N6Ta5 (space group P6_3/mcm, No. 193), +3% biaxial strain in the (10-10) plane
functional: DFT (PBEsol)
mean atomic volume: 11.4 Å^3/atom
experiment: unstrained N6Ta5 (P63/mcm): volume 10.92 Å³/atom (diffraction)

N3Nb2Ta (space group Pmn2_1, No. 31), +1.6% biaxial strain in the (001) plane
functional: DFT (PBE)
mean atomic volume: 11.2 Å^3/atom

ordered In0.5Ga0.5Se (space group R3m, No. 160), +1.5% uniaxial strain along [1-100]
functional: DFT-LDA
mean atomic volume: 25.9 Å^3/atom

Mo2N3Zr (space group P-3m1, No. 164), +2% biaxial strain in the (0001) plane
functional: DFT (PBE)
mean atomic volume: 11.0 Å^3/atom

CuPt2FeO4 (space group C2/m), +3% biaxial strain in the (010) plane
functional: PET-OMat-S (machine-learned potential)
mean atomic volume: 12.0 Å^3/atom

Y2Cl3 (space group C2/m), +3.6% biaxial strain in the (001) plane
functional: PET-OMat-S+D3(BJ) (machine-learned potential)
mean atomic volume: 26.7 Å^3/atom

Nb3Sb (space group Pm-3n), +1% uniaxial strain along [110]
functional: PET-MAD-S 1.6 (machine-learned potential)
mean atomic volume: 18.6 Å^3/atom
experiment: unstrained Nb3Sb (Pm-3n): volume 18.19 Å³/atom (diffraction)

wurtzite magnesium telluride, -1.5% biaxial strain in the (0001) plane
functional: DFT (PBEsol)
mean atomic volume: 32.9 Å^3/atom
experiment: unstrained MgTe (P63mc): volume 33.00 Å³/atom (diffraction)

CsCl-type InPd
functional: r2SCAN meta-GGA
mean atomic volume: 17.5 Å^3/atom

Cu2FeSb2W (space group P4mm, No. 99), +1.5% uniaxial strain along [110]
functional: DFT (PBEsol)
mean atomic volume: 16.0 Å^3/atom

C4MoSi3 (space group P3m1, No. 156)
functional: GFN1-xTB (tight binding)
mean atomic volume: 12.0 Å^3/atom

CsHgMoS4 (space group F-43m, No. 216)
functional: PET-OMat-S (machine-learned potential)
mean atomic volume: 51.9 Å^3/atom